First-principles data

| Crystal | Space group | Theory | Remark | Result | lab value |
|---|---|---|---|---|---|
| hexagonal LaRh2Zn3 | P6/mmm | DFT (r2SCAN) | - | electrons per atom (filled shells, Zn 3d) 10; band centre from the Fermi level (filled shells, Zn 3d) -7.29 eV | - |
| orthorhombic Ba2InSnTe5 | Cmc21 | r2SCAN+rVV10 | - | field gradient Vzz (In) 6.21 ×10²¹ V/m²; field gradient's asymmetry (In) 0.55; quadrupole coupling size (In) 116 MHz; highest NQR line (In) 18.8 MHz; field gradient Vzz (Sn) -6.33 ×10²¹ V/m²; field gradient's asymmetry (Sn) 0.15 | - |
| Cr2Si2O7 | C2/m | r2SCAN+U shifted to the HSE06 gap | - | refractive index at long wavelengths 1.86; electronic permittivity 3.48; refractive index at 589 nm 1.90; birefringence at long wavelengths 0.100; birefringence at 589 nm 0.110; Abbe number 37 | - |
| FePd8Au2 | C2/m | DFT (r2SCAN) | - | mean Bader charge (Fe) 0.90 e; mean Bader charge (Pd) -0.08 e; mean Bader charge (Au) -0.15 e | - |
| Fe4OF7 | P21 | r2SCAN+U shifted to the HSE06 gap | - | refractive index at 589 nm (at 35° from c) 1.68; refractive index at 589 nm (along b) 1.73; refractive index at 589 nm (at 26° from a) 1.89 | - |
| orthorhombic Ta2NiB2 | Immm | DFT (r2SCAN) | metallic, and in good metals electrons carry most of the heat | bulk over shear modulus 1.42; longitudinal sound speed 6.47 km/s; transverse sound speed 3.90 km/s; mean sound speed 4.31 km/s; Debye temperature 577 K; minimum lattice thermal conductivity 1.6 W/(m K) | - |
| trigonal YAgZnF6 | P-31c | DFT (r2SCAN) | - | mean Bader basin volume (Ag) 20.7 Å³; mean Bader basin volume (Y) 12.8 Å³; mean Bader basin volume (Zn) 8.7 Å³; mean Bader basin volume (F) 15.5 Å³ | - |
| rhombohedral CaMg2Cu2Ge2 | R-3m | DFT (r2SCAN) | - | unscreened plasma energy of free electrons 3.83 eV; least unscreened plasma energy over polarisations 3.04 eV; lowest plasmon 1.03 eV; width of clear window above plasmon 0.00 eV; sunlight absorbed by an opaque piece 54 %; daylight through a 10 nm film 27 % | - |
| Mg4ZnTa3N8 | R-3m | DFT (r2SCAN) | - | shear modulus 142 GPa; Young's modulus 349 GPa; Poisson ratio 0.23; density 8.18 g/cm³; hydrostatic bulk modulus 214 GPa; universal anisotropy index 0.29 | - |
| monoclinic CmBr3·6H2O | P2/c | r2SCAN+rVV10 | - | site moments (Cm) 6.50 μB | - |
| cubic YCu3Pt4O12 | Im-3 | DFT (r2SCAN) | - | sizes of spin moments (with spin-orbit coupling, Cu) 0.54 μB; net spin moment (with spin-orbit coupling) 2.14 μB per formula unit | - |
| monoclinic Ba2Sr4Ca5 | C2/m | DFT (r2SCAN) | - | field gradient Vzz (Ba) -4.68 ×10²¹ V/m²; field gradient's asymmetry (Ba) 0.02; quadrupole coupling size (Ba) 26.7 MHz; highest NQR line (Ba) 13.4 MHz | - |
| Hf4Zn3Ga | Pmm2 | DFT (r2SCAN) | metallic, and in good metals electrons carry most of the heat | bulk over shear modulus 1.68; longitudinal sound speed 4.48 km/s; transverse sound speed 2.58 km/s; mean sound speed 2.87 km/s; Debye temperature 325 K; minimum lattice thermal conductivity 0.78 W/(m K) | - |
| triclinic C12H24Cl4CuN6O8S2 | P-1 | r2SCAN+rVV10 | - | field gradient Vzz (Cu) -8.29 ×10²¹ V/m²; field gradient's asymmetry (Cu) 0.04; quadrupole coupling size (Cu) 44.1 MHz; highest NQR line (Cu) 22.1 MHz; field gradient Vzz (S) -1.38 ×10²¹ V/m²; field gradient's asymmetry (S) 0.33 | - |
| Eu3Pd2 | R-3 | DFT (r2SCAN) | - | volume 28 Å³/atom | volume 28.34 Å³/atom (diffraction) |
| orthorhombic Ta6W5Ge | Immm | DFT (r2SCAN) | - | plasma frequency 4.04 eV; rms Fermi velocity 4.36 ×10⁵ m/s; resistivity times mean free path 14.4 ×10⁻¹⁶ Ω m²; lowest plasma frequency 3.70 eV; highest plasma frequency 4.35 eV; resistivity times mean free path along best axis 11.8 ×10⁻¹⁶ Ω m² | - |